Calculated properties

Within r2SCAN, Ba2EuReO6 (I4/m) is found to have a volume per atom of 15 Å^3/atom.

Within r2SCAN, Hf2PtCu3 (P4mm) is found to have a volume per atom of 16 Å^3/atom.

As measured, C8H8N2O4S2 (P21/c) has a volume of 11.02 Å³/atom (293 K, diffraction). C8H8N2O4S2 (P21/c) was studied in r²SCAN+rVV10, where its volume per atom equals 11 Å^3/atom.

Within r2SCAN, Yb5Ru19P12 (P-62m) is found to have a volume per atom of 15 Å^3/atom.

K2Mg2PoO6 (C2/m) was studied in r2SCAN, where its volume per atom equals 15 Å^3/atom.

Within r2SCAN, MnPt7 (Fm-3m) is found to have a volume per atom of 15 Å^3/atom.

Within r²SCAN+U, RbFeCl3 (C2/c) is found to have a volume per atom of 26 Å^3/atom.

Fr2YAgI6 (Fm-3m) was studied in r²SCAN+rVV10, where its volume per atom equals 43 Å^3/atom.

Cs3ErF6 (C2/m) was studied in r2SCAN, where its volume per atom equals 23 Å^3/atom.

Cs3Nd2ErSe6 (C2/m) was studied in r²SCAN+rVV10, where its volume per atom equals 33 Å^3/atom.

RbCdInF6 (Imma) was studied in r2SCAN, where its volume per atom equals 19 Å^3/atom.

Ir3Zn5 (Cmmm) was studied in r2SCAN, where its volume per atom equals 14 Å^3/atom.

Ra2Ti6O11N2 (Cm) was studied in r2SCAN, where its volume per atom equals 13 Å^3/atom.

Within r2SCAN, Li5H4F (R-3m) is found to have a volume per atom of 8 Å^3/atom.

In the lab, K2Cu3US5 (Cmcm) shows a volume of 21.63 Å³/atom (153 K, diffraction). K2Cu3US5 (Cmcm) was studied in r2SCAN, where its volume per atom equals 22 Å^3/atom.

Na2NiPdF8 (Cmmm) was studied in r²SCAN+U, where its volume per atom equals 13 Å^3/atom.